{"compound": "WMoS4", "space_group": "P-3m1", "system": "neutral W vacancy, 36-atom cell", "method": "GFN1-xTB (tight binding)", "remark": "doubtful: it relaxed to a cell whose proportions differ from the given one's by over 8%", "calculated widest gap in the density of states around E_F [eV]": 0.432, "calculated E_LUMO − E_HOMO [eV]": 0.432, "experimental value": "undoped WMoS4 (alloy, P63/mmc): band gap 1.4 eV (photoluminescence at ambient conditions)"}
{"compound": "WMoO2S2", "space_group": "P-6m2", "system": "ε_biaxial = -1%, strain plane (0001) in the ordered-cell basis", "method": "PBEsol", "near-Fermi-level density of states (DOS, window half-width ≈ 0.4 eV) [states/eV per atom]": 0.136}
{"compound": "ordered Sn0.5Ge0.5S", "space_group": "P2_1/m", "method": "rev-vdW-DF2", "volume per atom [Å³ per atom]": 22.9}
{"compound": "Th3Sc", "space_group": "Pm-3m", "method": "LDA", "remark": "doubtful", "near-Fermi-level density of states (DOS, window half-width ≈ 0.4 eV) [states/eV per atom]": 1.485, "mixing enthalpy (reference states: Th and Sc, both in space group Fm-3m) [meV atom⁻¹]": 56.34}